formula; space group; functional; computed E_gap [eV]; lab value
Bi2AuO5; #130; hybrid DFT (HSE06); 0.0; -
LiMg2ReH6; #166; hybrid DFT (HSE06); 3.1; -
Ba2AlTaS6; R-3m; hybrid DFT (HSE06); 1.2; -
La4Pd3Bi8; #115; r2SCAN+rVV10; 0.0; -
CsU2(PO4)3; #14; hybrid DFT (HSE06); 3.2; -
Bi2Ge3Te6; R3m; hybrid DFT (HSE06); 0.0; Bi2Ge3Te6 (R-3m): band gap = 0.24 eV (0 K, intrinsic conductivity against temperature)
zinc selenide (ZnSe); #136; hybrid DFT (HSE06); 2.5; ZnSe (F-43m): band gap = 2.58 eV (298 K)
RbNaTeBr6; #149; hybrid DFT (HSE06); 3.2; -